Within HSE06, BiBO3 in R3m is found to have a computed band gap of 4.5 eV.

monoclinic Zr₂Sc₂OSe₆ in C2/m was studied in r²SCAN+rVV10, where its computed band gap equals 0.8 eV.

Within GW (G0W0 from r²SCAN), SrBrO2(ClO2) in Cm is found to have a computed band gap of 4.6 eV.

tetragonal ScSr₂HO₃ in I4mm was studied in HSE06, where its computed band gap equals 5.5 eV.

Cr3Si-type OsMo₃ was studied in r²SCAN, where its computed band gap equals 0.0 eV. When it is measured, the band gap is 0 eV (A15, a metal, no gap).

PbO in P4/nmm was studied in rev-vdW-DF2, where its computed band gap equals 1.4 eV. As measured, it has a band gap of 1.8 eV (tetragonal alpha-PbO (litharge), single crystal, reflectivity).

monoclinic PbSr₂B₆S₁₂ in Cc was studied in HSE06, where its computed band gap equals 3.1 eV.

monoclinic indium selenide bromide (InSeBr) in C2/m was studied in HSE06, where its computed band gap equals 2.2 eV.

monoclinic SnGeI₄ in P2₁ was studied in DD-RSH-CAM with spin-orbit coupling, where its computed band gap equals 1.7 eV.

triclinic Zr₂O₅C₂N₂ in P1̄ was studied in HSE06, where its computed band gap equals 4.6 eV.

Cs3PO4 in Imm2 was studied in GGA-PBEsol, where its computed band gap equals 3.7 eV.

Within GW (G0W0 from r²SCAN), cubic rubidium auride (RbAu) in Pm3̄m (start: r²SCAN) is found to have a computed band gap of 1.5 eV.

2H-tungsten diselenide in P6₃/mmc was studied in HSE06, where its computed band gap equals 1.5 eV. When WSe2 (P63/mmc) is measured, the band gap is 1.2 eV (n-type).

orthorhombic In₃TlBr₄ in Pmmn was studied in DD-RSH-CAM with spin-orbit coupling, where its computed band gap equals 1.9 eV.

Within HSE06, monoclinic MgLi₂F₄ in C2/m is found to have a computed band gap of 9.4 eV.

Within HSE06, monoclinic SnRbBrF₂ in P2₁/m is found to have a computed band gap of 3.9 eV.

monoclinic Ba₂O₂F₂ in C2/m was studied in r²SCAN, where its computed band gap equals 3.3 eV.

Within HSE06, KMn2AsS in I4mm is found to have a computed band gap of 1.6 eV.

orthorhombic indium oxyfluoride (InOF) in Fddd was studied in r²SCAN+rVV10, where its computed band gap equals 2.2 eV.

Within GGA-PBE, rhombohedral WTa₆Ti in R3m is found to have a computed band gap of 0.0 eV.

orthorhombic cadmium tetraiodomercurate (HgCdI₄) in Pban was studied in HSE06, where its computed band gap equals 2.4 eV.

monoclinic TiYO₃F in C2/m was studied in r²SCAN, where its computed band gap equals 4.0 eV.

PaZrPt4 in I4mm was studied in r²SCAN, where its computed band gap equals 0.0 eV.

Within r²SCAN, trigonal Ti₃CaS₆ in P3̄1m is found to have a computed band gap of 0.0 eV.

Within r²SCAN, tetragonal Os₂MgCaSi₂ in P4mm is found to have a computed band gap of 0.0 eV.

orthorhombic Ge₂O₃Te in Ima2 was studied in HSE06, where its computed band gap equals 3.0 eV.

cubic CdY₄Te₃ in Pm3̄m was studied in r²SCAN+rVV10, where its computed band gap equals 0.0 eV.

orthorhombic CuLiS in Cmme was studied in HSE06, where its computed band gap equals 2.4 eV. When CuLiS (phase not stated) is measured, the optical gap is 2.0 eV (indirect transition assumed, sputtered film, optical transmission and reflection).

Within r²SCAN+rVV10, monoclinic indium monoselenide (InSe) in C2/m is found to have a computed band gap of 1.0 eV. When InSe (γ, R3m) is measured, the band gap is 1.29 eV.

β-digallium triselenide was studied in HSE06, where its computed band gap equals 2.1 eV. As measured, it has a band gap of 1.98 eV (β, 300 K, indirect, optical absorption).

tetragonal AcSeI in P4/nmm was studied in vdW-DF-cx, where its computed band gap equals 2.2 eV.

Within HSE06, orthorhombic RuOCl₂ in Immm is found to have a computed band gap of 2.1 eV.